First-principles data

Q: What does HSE06 give for elemental selenium (Se) (space group P3_121, #152)?
A: The theoretical bandgap is 1.11 eV.
Measurements on it find a band gap of 1.8 eV (hexagonal selenium, quoted experimental value).

Q: What does PBE+D3(BJ) give for gallium mononitride (GaN)?
A: The theoretical bandgap is 1.73 eV.
Experiment gives it a band gap of 3.39 eV (bulk).

Q: What does LDA give for GeSi2N4 (space group R3m) (+2.4% biaxial strain in the (11-20) plane)?
A: The theoretical bandgap is 2.30 eV.

Task: estimate the r2SCAN+SOC result for NbSi2C2Sn (space group Imm2, #44) (under an applied pressure of 3 GPa).
Answer: theoretical bandgap 0.00 eV

Q: What does revPBE+D3(BJ) give for InAlP2 (space group P-4m2, #115) (+1% [001] uniaxial strain)?
A: The theoretical bandgap is 1.62 eV.
In the lab, Al0.5In0.5P (alloy, F-43m) shows a smallest direct gap of 2.61 eV (film, 6e+17 carriers per cm³, p-type cladding layer in laser structure, photoreflectance).

Task: estimate the PBEsol result for YPbPS (space group P4/mmm, #123).
Answer: theoretical bandgap 0.00 eV

Task: estimate the PBE result for alpha-trisilicon tetranitride.
Answer: theoretical bandgap 4.69 eV
Measurements on it find an optical gap of 5.6 eV (powder, diffuse reflectance edge).

Task: estimate the TPSS result for Cd3Zn (space group Pm-3m, #221).
Answer: theoretical bandgap 0.00 eV

Task: estimate the GW (G0W0 from PBE) result for 2H-copper(I) gallium oxide (space group P6_3/mmc, #194).
Answer: theoretical bandgap 2.32 eV
As measured, CuGaO2 (phase not stated) has an optical gap of 3.6 eV (direct absorption edge, at F and L points).

Q: What does PBEsol give for Sr2BiTaO6 (space group Pmm2, #25) (under an applied pressure of 4 GPa)?
A: The theoretical bandgap is 1.68 eV.

Q: What does WC give for PbAl2HfO6 (space group I-42m, #121)?
A: The theoretical bandgap is 2.42 eV.

Task: estimate the HSE06@PBE result for AlBN2 (space group P3m1) (+3% biaxial strain in the (0001) plane, other dimensions held).
Answer: theoretical bandgap 5.05 eV

Task: estimate the PBEsol0 result for NaLiFe2F6 (space group Amm2, #38) (spin-unpolarized).
Answer: theoretical bandgap 5.34 eV

Task: estimate the PBE result for WMoO6 (space group P4cc, #103) (-1% isotropic strain within the (001) plane).
Answer: theoretical bandgap 0.83 eV

Q: What does HSE06@PBE give for Li7TaO6 (space group R3, #146) (+0.5% isotropic strain within the (0001) plane)?
A: The theoretical bandgap is 6.29 eV.

Task: estimate the HSE06@PBE result for lanarkite-type lead oxymolybdate.
Answer: theoretical bandgap 3.95 eV
When it is measured, the band gap is 4.25 eV (single crystal, optical absorption edge).

Q: What does HSE06@PBE give for barium zirconium oxide (BaZrO3) (space group P4mm, #99) (fixed PbZrO3 cell)?
A: The theoretical bandgap is 4.97 eV.
Experiment gives unstrained BaZrO3 (cubic perovskite, Pm-3m) a band gap of 5.3 eV.

Q: What does PBEsol give for Sn3Ge5 (space group Pm, #6)?
A: The theoretical bandgap is 0.00 eV.

Q: What does HSE06 give for a 2D sheet of BiSbSe2Te?
A: The theoretical bandgap is 1.33 eV.

Q: What does HSE06@PBE give for a 2D sheet of dibismuth tritelluride (Bi2Te3) (uniaxial strain of +3% parallel to the shortest primitive vector, no Poisson relaxation)?
A: The theoretical bandgap is 1.24 eV.

Q: What does rSCAN give for HfTaN2 (space group P-6m2) (at 2 GPa)?
A: The theoretical bandgap is 0.00 eV.

Q: What does PBE give for zinc-blende ZnS (space group F-43m, #216) (-1.5% isotropic strain within the (001) plane)?
A: The theoretical bandgap is 2.23 eV.
When unstrained ZnS (zincblende, F-43m) is measured, the band gap is 3.8 eV (direct).

Q: What does PBEsol give for Ti3SiO8 (space group C2/m)?
A: The theoretical bandgap is 1.45 eV.

Q: What does GW (G0W0 from PBE) give for LiF (space group Fm-3m) (at 5 GPa)?
A: The theoretical bandgap is 14.46 eV.
Experiment gives LiF (Fm-3m) at ambient pressure a band gap of 13.7 eV (single crystal, direct).

Q: What does PBEsol give for NaLaAg2Zn2 (space group Cm, #8) (under uniaxial strain of +1.6% in the [010] direction, other dimensions fixed)?
A: The theoretical bandgap is 0.00 eV.

Q: What does r2SCAN give for Mg3CdZn4O8 (space group Pm, #6)?
A: The theoretical bandgap is 1.68 eV.

Q: What does HSE06@PBE give for hafnium(IV) silicate (HfSiO4) (space group F-43m, #216)?
A: The theoretical bandgap is 6.37 eV.
As measured, HfSiO4 (amorphous) has a band gap of 6.0 eV.

Task: estimate the PBE result for WZ aluminium arsenide.
Answer: theoretical bandgap 1.68 eV
As measured, AlAs (F-43m) has a band gap of 2.17 eV (298 K).

Q: What does r2SCAN give for Ge2SbScTe5 (space group P3m1, #156) (+1.2% isotropic strain within the (0001) plane)?
A: The theoretical bandgap is 0.40 eV.

Task: estimate the revPBE+D3(BJ) result for hexagonal gallium monosulfide (+1.5% [1-100] uniaxial strain).
Answer: theoretical bandgap 1.53 eV
As measured, unstrained GaS (P63/mmc) has a band gap of 2.5 eV.

Q: What does HSE06@PBE give for HgMg2SeTe2 (space group P3m1) (+2.4% biaxial strain in the (0001) plane)?
A: The theoretical bandgap is 1.13 eV.

Task: estimate the GW (G0W0 from PBE) result for LaScO3 (space group P3m1) (remark: doubtful: the step to a band edge, which was taken from another method's bands, may not hold here).
Answer: theoretical bandgap 5.40 eV
In the lab, LaScO3 (Pnma) shows a band gap of 6.0 eV (onset of optical conductivity).